Calculated properties

delafossite CuGaO2 (R-3m); HSE; theoretical least direct gap 3.82 eV; theoretical band gap with spin-orbit coupling 2.45 eV; vs observed: band gap = 2.55 eV (powder, optical absorption); CuGaO2 (Pna21): optical gap = 1.47 eV (at an unstated temperature, by diffuse reflectance, on a powder)
Sb3SrZn (P2_1/m); r²SCAN; theoretical band gap 0.00 eV
FeHfMnN3 (I4/mmm); r²SCAN; volume 11.0 Å³/atom
AlCe2Co3 (R-3m); r²SCAN (remark: the magnetic order is undecided); largest atomic moment 0.53 μB; magnetisation 0.00 T; size of the spin polarisation at Fermi level 0.00 %; lead of parallel spins over the best other order -4 meV per magnetic atom
FeHfZn2 (P3m1); r²SCAN (remark: the magnetic order is undecided); net magnetic moment 0.36 μB/atom
Cu3RuSi3 (P-1); r²SCAN; formation energy -0.19 eV/atom
Cu3O3Y (R-3c); r²SCAN; density 6.84 g/cm³; energy above competing phases 566 meV/atom; cohesive energy 4.62 eV/atom; states at Fermi level 0.08 per eV per atom
AgBi3 (P2_1/m); r²SCAN+rVV10; formation energy 0.02 eV/atom
CdFe4O12V2 (P1); r²SCAN+U; largest atomic moment 3.98 μB; magnetisation 0.00 T; lead of parallel spins over the best other order -35 meV per magnetic atom
BiPbRb (Pnma); r²SCAN; density 6.32 g/cm³; energy above competing phases 38 meV/atom; cohesive energy 2.30 eV/atom
LaBiFe4O9 (Pmc21); r²SCAN+U; formation energy -1.97 eV/atom
GeMoO6Ti (P-42_1m); r²SCAN+U; theoretical least direct gap 0.74 eV
Co2B (P6222), double counting: fixed, kelvin: 600; r²SCAN+DMFT at 600 K with a fixed double counting, paramagnetic; paramagnet's gap by DMFT 0.0 eV; vs observed: Co2B (I4/mcm): band gap = 0 eV (a metal, no gap)
CuBS2 (P-4m2); r²SCAN; shear modulus 68 GPa; Young's modulus 171 GPa
Ba2HgSb2 (Ibam); r²SCAN; density 6.20 g/cm³; energy above competing phases 28 meV/atom; cohesive energy 2.94 eV/atom
BPdSc (Cmcm); r²SCAN; formation energy -0.83 eV/atom
CMn2Tc (Pnma); GGA-PBEsol; volume 9.8 Å³/atom
ScPS4 (P21/c); r²SCAN; shear modulus 5 GPa; Young's modulus 14 GPa
SeSn (I4/m); vdW-DF3-opt2; density 5.15 g/cm³; energy above competing phases 166 meV/atom; vs observed: SeSn (Pnma): density = 6.179 g/cm³
Al6La6O35Sr9Tc4 (Immm); r²SCAN; formation energy -3.12 eV/atom
Cd3HgTe5Tl2 (Cm); r²SCAN+rVV10; formation energy -0.38 eV/atom
O6Tc2Th (Pnma); r²SCAN; density 7.77 g/cm³; energy above competing phases 51 meV/atom; cohesive energy 6.40 eV/atom
Ba2Sb2Te5 (Pnnm); r²SCAN+rVV10; volume 36.6 Å³/atom
Ti3VN4 (R-3m); r²SCAN; bulk modulus 282 GPa